- y-Y2Si2O7: PBE electron effective mass 0.48 m_e
- tetragonal Sc2O2Se (space group I-4m2): PBE electron effective mass 0.27 m_e
- monoclinic Ga5PAs3Sb (space group Cm): revPBE electron effective mass 0.04 m_e
- Mn2SO4 (space group P2/c): PBE (remark: doubtful) electron effective mass 5.90 m_e
- tetragonal ZnMgCl4 (space group P-4m2), -1% uniaxial strain along [110]: rev-vdW-DF2 electron effective mass 0.44 m_e
- trigonal AlYN2 (space group P3m1): PBE electron effective mass 0.34 m_e
- γ-AlLiO2: mBJ electron effective mass 0.56 m_e
- monoclinic MnMgO2 (space group Cm): PBE electron effective mass 0.33 m_e
- 4H-SiC (space group P6_3mc): r2SCAN electron effective mass 0.35 m_e [measured: electron mass 0.36 m_e (4H, conductivity)]
- monoclinic Pb2P2O7 (space group P2_1/c), +1.5% biaxial strain in the (001) plane: PBEsol electron effective mass 0.88 m_e
- monoclinic Sc3InO6 (space group Cm): PBE electron effective mass 0.58 m_e
- beta-BiI: PBE+D3(BJ) electron effective mass 0.15 m_e [measured: electron mass 0.15 m_e (2.6e+18 carriers per cm³, in the basal plane, Shubnikov-de Haas cyclotron mass)]